{"formula": "cubic RhIn", "sg": "P2₁3, no. 198", "xc": "HSE03", "volume [Å³ per atom]": 17.0, "experiment": "RhIn (Pm-3m): volume 16.32 Å³/atom (diffraction)"}
{"formula": "orthorhombic MgLa₂N₂", "sg": "Fmmm, no. 69", "xc": "hybrid DFT (HSE06)", "volume [Å³ per atom]": 19.4}
{"formula": "hexagonal Hf₂S (dihafnium sulfide)", "sg": "P6₃/mmc, no. 194", "xc": "DFT (PBEsol)", "volume [Å³ per atom]": 18.9}
{"formula": "tetragonal Zn₃SSe₂", "sg": "I4̄m2, no. 119", "case": "+0.8% isotropic strain within the (001) plane", "xc": "DFT (r2SCAN)", "volume [Å³ per atom]": 21.8}
{"formula": "tetragonal PtRh₃", "sg": "P4/mmm, no. 123", "xc": "hybrid DFT (HSE06)", "volume [Å³ per atom]": 13.9}
{"formula": "InAlPSb", "sg": "Pmc21", "xc": "MS1", "volume [Å³ per atom]": 27.3}
{"formula": "monoclinic Pb₅SnTe₆", "sg": "C2/m, no. 12", "case": "+0.75% isotropic strain within the (100) plane", "xc": "r²SCAN+rVV10", "volume [Å³ per atom]": 34.0}
{"formula": "rhombohedral InSbO₃", "sg": "R3m, no. 160", "xc": "DFT (r2SCAN)", "volume [Å³ per atom]": 15.8}